{"compound": "Sc₂BAl₃N₆", "space_group": "Cm", "method": "PBEsol", "static dielectric constant": 12.5}
{"compound": "cotunnite titania", "method": "r2SCAN", "static dielectric constant": 40.1, "experiment": "TiO2 (rutile, P42/mnm): static permittivity 173 (single crystal, along the principal crystal axis)"}
{"compound": "cubic boron nitride", "system": "external pressure of 4.5 GPa", "method": "PBEsol", "static dielectric constant": 6.8, "experiment": "BN (cubic, F-43m) at ambient pressure: static permittivity 7.1 (300 K, IR reflectivity)"}
{"compound": "Ga3AlP4", "space_group": "Amm2", "system": "+0.75% biaxial strain in the (001) plane", "method": "PBEsol", "static dielectric constant": 12.3}
{"compound": "AlInN2", "space_group": "R-3m", "method": "LDA", "static dielectric constant": 27.2}
{"compound": "ordered GaP₀.₆As₀.₄", "space_group": "R3m", "method": "PBE", "remark": "doubtful", "static dielectric constant": 14.1}
{"compound": "B₂S₂Te", "space_group": "I4₁md", "system": "external pressure of 4.5 GPa", "method": "PBE", "static dielectric constant": 9.6}
{"compound": "rhombohedral SbI3", "space_group": "R-3", "system": "-0.5% biaxial strain in the (0001) plane", "method": "PBE+D3(BJ)", "static dielectric constant": 16.1, "experiment": "unstrained SbI3 (R-3): static permittivity 9.1 (at 375 MHz)"}
{"compound": "In2GaAl2P5", "space_group": "R3m", "system": "+3.6% uniaxial strain along [1-100], other dimensions held", "method": "PBEsol", "remark": "doubtful", "static dielectric constant": 12.9}
{"compound": "GaAl₄PAs₄", "space_group": "R3m", "system": "-2% equibiaxial strain in (0001)", "method": "PBE", "static dielectric constant": 11.7}
{"compound": "MgCd2Zn2S5", "space_group": "R3m", "method": "PBE", "static dielectric constant": 9.3}
{"compound": "WMoS2Se2", "space_group": "P-6m2", "system": "+0.5% biaxial strain in the (0001) plane", "method": "PBE+D3(BJ)", "remark": "doubtful", "static dielectric constant": 13.5}
{"compound": "ordered Mg₀.₅Zn₀.₅O", "space_group": "R-3m", "method": "PBEsol", "static dielectric constant": 16.3}
{"compound": "ordered Mg₀.₇₅Zn₀.₂₅O", "space_group": "Cm", "method": "PBE", "static dielectric constant": 6.9}
{"compound": "GaAl₂Sb₃", "space_group": "Imm2", "system": "+2.25% strain along [010], no Poisson relaxation", "method": "PBEsol", "remark": "doubtful", "static dielectric constant": 16.0}
{"compound": "ordered Ga₀.₅Al₀.₅P", "space_group": "P-4m2", "method": "r2SCAN", "static dielectric constant": 10.5}
{"compound": "KLiSe", "space_group": "P4/nmm", "system": "[100] axis strained uniaxially by +1.6%", "method": "PBEsol", "static dielectric constant": 8.5}
{"compound": "ZnAl2Se4", "space_group": "I-4", "method": "PBE", "static dielectric constant": 9.2}
{"compound": "zinc(II) oxide (ZnO)", "space_group": "F-43m", "system": "-1.5% equibiaxial strain in (110)", "method": "PBEsol", "remark": "doubtful", "static dielectric constant": 11.1, "experiment": "unstrained ZnO (P63mc): static permittivity 8.84 (300 K, for longitudinal acoustic mode)"}
{"compound": "2H-tungsten diselenide", "system": "+0.5% equibiaxial strain in (0001)", "method": "PBE+D3(BJ)", "static dielectric constant": 13.3, "experiment": "unstrained WSe2 (P63/mmc): static permittivity 16 (in the basal plane)"}
{"compound": "ordered Rb₀.₅K₀.₅Cl", "space_group": "P4/mmm", "system": "+1.5% strain along [100], no Poisson relaxation", "method": "r2SCAN", "static dielectric constant": 5.3}
{"compound": "InBN₂", "space_group": "R3m", "method": "PBE", "remark": "doubtful", "static dielectric constant": 75.4}
{"compound": "HfSn3O8", "space_group": "Cmmm", "system": "-0.5% biaxial strain in the (001) plane", "method": "PBE", "static dielectric constant": 14.9}
{"compound": "lithium nitride hydride (Li₄NH)", "space_group": "I4₁/a", "system": "+1% equibiaxial strain in (100)", "method": "PBEsol", "static dielectric constant": 11.7}
{"compound": "SnPtS₄", "space_group": "C2/m", "system": "-1.5% equibiaxial strain in (001)", "method": "PBE+D3(BJ)", "static dielectric constant": 15.9}
{"compound": "wurtzite magnesium telluride", "system": "+2% (11-20) biaxial strain, out-of-plane dimension fixed", "method": "PBEsol", "static dielectric constant": 8.2, "experiment": "unstrained MgTe (β, wurtzite, P63mc): static permittivity 6.1"}
{"compound": "A-lanthanum(III) oxide", "system": "external pressure of 3 GPa", "method": "PBEsol", "static dielectric constant": 23.8, "experiment": "La2O3 (P-3m1) at ambient pressure: static permittivity 30 (approximate value)"}
{"compound": "CsKMgSe₂", "space_group": "P-4m2", "method": "PBEsol", "static dielectric constant": 8.7}
{"compound": "cesium peroxide (CsO)", "space_group": "Immm", "system": "+2% (100) biaxial strain, out-of-plane dimension fixed", "method": "PBEsol", "static dielectric constant": 8.0}
{"compound": "half-Heusler NbFeBi", "space_group": "F-43m", "method": "PBEsol", "static dielectric constant": 46.2}
{"compound": "beta-strontium bromide", "method": "PBE", "static dielectric constant": 9.3}
{"compound": "kyawthuite (bismuth antimonate)", "space_group": "C2/c", "system": "+2% (001) biaxial strain, out-of-plane dimension fixed", "method": "PBEsol", "static dielectric constant": 22.3, "experiment": "unstrained BiSbO4 (C2/c): static permittivity 20.1 (powder, dielectric measurement at 1 MHz)"}